{"compound": "ScSbO4", "space_group": "Cmmm", "method": "PBEsol", "formation energy [eV per atom]": -2.39}
{"compound": "MgBi₂O₆", "space_group": "P-31m, #162", "method": "PET-OMAD-S (machine-learned potential)", "lowest optical phonon at the zone centre (negative if imaginary) [cm⁻¹]": 29.03, "mean lattice thermal conductivity at 300 K [W/(m K)]": 5.805, "lattice thermal conductivity across the c axis at 300 K [W/(m K)]": 6.511, "lattice thermal conductivity along the c axis at 300 K [W/(m K)]": 4.393, "mean lattice thermal conductivity at 300 K with a single isotope of each element [W/(m K)]": 5.817}
{"compound": "AuGa", "space_group": "I4₁/amd, #141", "method": "PET-OMAD-S (machine-learned potential)", "volume [Å³ per atom]": 16.7, "lab value": "AuGa (Pnma): volume 17.14 Å³/atom (diffraction)"}
{"compound": "CaAgPtGe₂", "space_group": "I-4m2, #119", "method": "BLYP", "theoretical band gap [eV]": 0.00}
{"compound": "BaCu₂GeS₃Se", "space_group": "P1, #1", "method": "vdW-DF-cx", "hole mass (harmonic mean over directions) [m_e]": 0.863}
{"compound": "SrGa₄O₇", "space_group": "C2/c, #15", "method": "PBEsol", "remark": "without LO-TO splitting", "highest zone-center phonon frequency [cm⁻¹]": 800}
{"compound": "LaPdGaAl", "space_group": "R3m, #160", "method": "PBEsol", "resistivity at 300 K [μΩ cm]": 32.2}
{"compound": "Nb₅Mo₃", "space_group": "P4/mmm, #123", "method": "r2SCAN", "theoretical band gap [eV]": 0.00}
{"compound": "PbZn₃TeSSe₂", "space_group": "Cm, #8", "method": "OFR2", "remark": "doubtful: the cell and its end members may not have kept one structure", "energy of mixing from PbZn3S2Se2 and PbZn3Te2Se2 in the Cmm2 structure [meV/atom]": -9.455}
{"compound": "ordered Hg₀.₄Zn₀.₆Se₀.₈Te₀.₂", "space_group": "R3m, #160", "method": "PET-MAD-S 1.6 (machine-learned potential)", "formation energy [eV per atom]": -0.56}
{"compound": "Cs2NaLiTe2", "space_group": "P-4m2", "method": "PBEsol", "formation energy [eV per atom]": -1.03}
{"compound": "CsRbTe", "space_group": "P4/nmm, #129", "method": "TASK", "remark": "doubtful", "hole mass (harmonic mean over directions) [m_e]": 3.189}